DFT results

[vdW-DF2] zircon-type ErVO4: elastic constant C33 = 280 GPa, elastic constant C44 = 45.1 GPa, elastic constant C66 = 20.8 GPa; vs expt.: C33 = 313 GPa (Brillouin scattering), C44 = 50.1 GPa (Brillouin scattering), C66 = 17.7 GPa (Brillouin scattering)
[r2SCANh] SrFe12O19 (space group P63/mmc): volume = 10.7 Å³/atom; vs expt.: volume = 10.39 Å³/atom (diffraction)
[r2SCAN+rVV10] MnI2 (space group P-3m1): energy of formation = -0.81 eV/atom; vs expt.: formation enthalpy = -59.3 kcal/mol (298 K)
[rVV10] HoMnO3 (space group P63cm): elastic constant C33 = 316 GPa, elastic constant C44 = 90.9 GPa, elastic constant C66 = 55.6 GPa
[r2SCAN+rVV10 with independent particles and r2SCAN+rVV10's gap, at long wavelengths] rock-salt KBr (space group Fm-3m), lattice parameters and atomic positions from r2SCAN+rVV10: refractive index = 1.64, birefringence = 0.000; vs expt.: refractive index = 1.559 (cubic, at 589 nm, 298 K)
[LC-ωPBE] Sn2Ta2O7 (space group Fd-3m), at the r²SCAN equilibrium geometry: calculated band gap = 7.16 eV
[revPBE+D3] TmFeO3 (space group Pnma) (remark: 4f moments left out): spin moment of Fe = 3.54 μB
[revPBE] spinel ZnFe2O4 (space group Fd-3m) (remark: without LO-TO splitting): top optical phonon = 582 cm-1; vs expt.: highest zone-centre phonon = 647 cm⁻¹ (spinel, 300 K, Raman spectroscopy)
[PBE+D3] Ca4Al6WO16 (space group I-43m) (remark: D3 may have made this false): isotropic shear modulus = 33.5 GPa, isotropic Young's modulus = 88.6 GPa, isotropic Poisson's ratio = 0.323, elastic constant C11 = 107 GPa, elastic constant C12 = 71.7 GPa, elastic constant C13 = 71.7 GPa
[SCAN] Zn2MoO4(SeO3) (space group P2_1): energy of formation = -1.63 eV/atom
[r2SCAN+rVV10] 2H-SnS2 (space group P-3m1): lattice constant a = 3.661 Å, lattice constant c = 5.965 Å; vs expt.: a = 3.652, c = 5.902 Å (single crystal, vapor transport, 5% excess sulfur, X-ray diffraction)
[AM05] Mo: isotropic shear modulus = 129 GPa, isotropic Young's modulus = 336 GPa, isotropic Poisson's ratio = 0.303, elastic constant C11 = 504 GPa, elastic constant C12 = 174 GPa, elastic constant C13 = 174 GPa; vs expt.: shear modulus = 116 GPa (bcc), Young's modulus = 320 GPa (bcc), Poisson's ratio = 0.31 (polycrystal, 295 K), C11 = 463.7 GPa (single crystal, 273 K), C12 = 172 GPa (bcc, single crystal, 300 K, adiabatic)